{"formula": "CsLiTa2O6", "sg": "Pmm2, orthorhombic", "xc": "DFT (PBE)", "theoretical Eg^dir [eV]": 3.620}
{"formula": "Hg5Se2Te3", "sg": "R3m, rhombohedral", "xc": "DFT (PBEsol)", "lattice parameter along the a axis [Å]": 4.508, "c lattice constant [Å]": 55.14, "density ρ [g cm⁻³]": 7.926, "mean nearest-neighbour distance [Å]": 2.724}
{"formula": "GeSi9C2", "sg": "P3m1, trigonal", "case": "+1.5% equibiaxial strain in (0001)", "xc": "optB86b-vdW", "near-Fermi-level density of states (DOS, window half-width ≈ 0.4 eV) [states/eV per atom]": 0.080}
{"formula": "EuAu2B2", "sg": "Fddd, orthorhombic", "xc": "PBE+U", "net magnetization [μB/atom]": 1.42}
{"formula": "TaSbO5", "sg": "I4mm, tetragonal", "xc": "MACE-MPA-0 (machine-learned potential)", "volume [Å^3/atom]": 19.0}
{"formula": "TiSiC2", "sg": "Cm, monoclinic", "case": "-0.8% equibiaxial strain in (001)", "xc": "HSEsol", "theoretical VBM–CBM gap [eV]": 1.68}
{"formula": "Al5P2As3", "sg": "R3m, rhombohedral", "xc": "PET-MAD-S 1.6 (machine-learned potential)", "elastic tensor component C44 [GPa]": 37.42, "Poisson's ratio (Voigt–Reuss–Hill average)": 0.253, "Vickers hardness predicted by an empirical model [GPa]": 6.408, "polycrystalline P-wave velocity [km/s]": 6.345, "shear sound speed (polycrystalline) [km/s]": 3.646, "Debye characteristic temperature from elastic data [K]": 430.7}
{"formula": "Sr2ZrTiO6", "sg": "I4/m, tetragonal", "case": "[001] axis strained uniaxially by +0.5%", "xc": "PET-MAD-S 1.6 (machine-learned potential)", "volume [Å^3/atom]": 12.9}
{"formula": "ZrV3C4", "sg": "R-3m, rhombohedral", "case": "cell parameters taken from ZrNb3C4", "xc": "DFT (r2SCAN)", "near-Fermi-level density of states (DOS, window half-width ≈ 0.2 eV) [states/eV per atom]": 0.628}
{"formula": "SbSeI (antimony selenide iodide)", "sg": "Pnma, orthorhombic", "case": "[100] axis strained uniaxially by +1%", "xc": "PBEsol+D3(BJ)", "theoretical VBM–CBM gap [eV]": 1.26, "lab value": "unstrained SbSeI (Pnma): band gap = 1.7 eV (single crystal, indirect)"}
{"formula": "HfZrTiN3", "sg": "P-6m2, hexagonal", "case": "(0001) plane strained biaxially by +1%, remaining dimensions unchanged", "xc": "DFT (LDA)", "near-Fermi-level density of states (DOS, window half-width ≈ 0.4 eV) [states/eV per atom]": 0.300}
{"formula": "SiGe", "sg": "P3m1, trigonal", "case": "[1-100] axis strained uniaxially by -1.5%", "xc": "DFT (PBE)", "lattice parameter along the a axis [Å]": 3.922, "c lattice constant [Å]": 13.01, "density ρ [g cm⁻³]": 3.826, "mean nearest-neighbour distance [Å]": 2.396, "shortest Si nearest-neighbour distance [Å]": 2.357, "longest Si bond length in the first coordination shell [Å]": 2.443}
{"formula": "In4Te3S", "sg": "Cmmm, orthorhombic", "case": "+1.6% equibiaxial strain in (001)", "xc": "DFT (PBE)", "strain-induced change in total energy [meV per atom]": 2.476, "avg. in-plane stress (+ = tension) [GPa]": 0.765}
{"formula": "Li2TaNbO6", "sg": "Amm2, orthorhombic", "case": "+1.5% equibiaxial strain in (100)", "xc": "PET-OMAD-S (machine-learned potential)", "volume [Å^3/atom]": 14.1}
{"formula": "Zr2GeSiO8", "sg": "Cmm2, orthorhombic", "xc": "rigid-ion Morse (force field)", "volume [Å^3/atom]": 10.8}
{"formula": "NbWS4", "sg": "Cm, monoclinic", "xc": "PBE+D3(BJ)", "formation energy [eV/atom]": -1.06}
{"formula": "Fe2PtNi9", "sg": "P4/mmm, tetragonal", "xc": "RPBE", "near-Fermi-level density of states (DOS, window half-width ≈ 0.4 eV) [states/eV per atom]": 1.074, "electron spin polarization in an energy window around EF [%]": -58.99, "highest spin moment of any atom [Bohr magnetons]": 3.010}
{"formula": "H4MnO2BrCl", "sg": "Cm, monoclinic", "case": "[010] axis strained uniaxially by +1%", "xc": "hybrid DFT (HSE06)", "theoretical VBM–CBM gap [eV]": 4.63}
{"formula": "Ti3Mo3Al2C4", "sg": "P-3m1, trigonal", "xc": "DFT (r2SCAN)", "formation energy [eV/atom]": -0.61}
{"formula": "SnWO5", "sg": "I4mm", "case": "at 6 GPa", "xc": "DFT (PBE)", "lattice parameter along the a axis [Å]": 5.298, "c lattice constant [Å]": 8.942, "density ρ [g cm⁻³]": 5.063, "mean nearest-neighbour distance [Å]": 1.845, "shortest O nearest-neighbour distance [Å]": 1.768, "longest O bond length in the first coordination shell [Å]": 1.980}
{"formula": "Nb2WMoS6Se2", "case": "sheet", "xc": "DFT (PBEsol)", "work function Φ [eV]": 5.94}
{"formula": "CoNiSi4", "sg": "C2/m, monoclinic", "case": "[001] axis strained uniaxially by +3%", "xc": "DFT (PBE)", "volume [Å^3/atom]": 13.2}
{"formula": "InAlO3", "sg": "R3c, rhombohedral", "case": "(0001) plane strained biaxially by +1.5%, remaining dimensions unchanged", "xc": "DFT (PBE)", "mean nearest-neighbour distance [Å]": 1.970, "shortest O nearest-neighbour distance [Å]": 1.925, "longest O bond length in the first coordination shell [Å]": 2.310}
{"formula": "MoReS3Te", "sg": "P3m1, trigonal", "xc": "DFT (LDA)", "remark": "doubtful: it includes the strain energy of another functional's geometry", "formation energy [eV/atom]": -0.57}
{"formula": "Hg2SSe", "sg": "P-4m2, tetragonal", "case": "[001] axis strained uniaxially by +0.5%", "xc": "DFT (PBEsol)", "strain-induced change in total energy [meV per atom]": 0.045, "applied uniaxial stress (σ > 0 for tension) [GPa]": 0.117}
{"formula": "B3 magnesium monoxide", "xc": "rigid-ion Morse (force field)", "volume [Å^3/atom]": 12.1, "lab value": "MgO (Fm-3m): volume = 9.28 Å³/atom (77 K, diffraction)"}
{"formula": "Cs2SiF6", "sg": "Fm-3m", "xc": "r²SCAN+D3(BJ)", "effective mass of electrons [m₀]": 0.51}
{"formula": "Ga2CS", "sg": "R3m, rhombohedral", "xc": "PET-MAD-S 1.6 (machine-learned potential)", "volume [Å^3/atom]": 16.0}
{"formula": "CuAl2-type CrSb2", "sg": "I4/mcm", "case": "spins ferromagnetic", "xc": "WC", "net magnetization [μB/atom]": 0.68, "lab value": "CrSb2 (I4/mcm): saturation moment per atom = 0.4 μB (saturation moment)"}
{"formula": "InAl2As2Sb", "sg": "Imm2, orthorhombic", "case": "[010] axis strained uniaxially by -0.8%", "xc": "DFT (LDA)", "volume [Å^3/atom]": 25.7}
{"formula": "SnSiGe2", "sg": "R3m, rhombohedral", "xc": "GFN1-xTB (tight binding)", "volume [Å^3/atom]": 25.5}
{"formula": "cubic perovskite KMnF3", "sg": "Pm-3m", "xc": "DFT (PBEsol)", "remark": "not the ground state", "volume [Å^3/atom]": 14.8, "lab value": "volume = 14.70 Å³/atom (298 K, diffraction)"}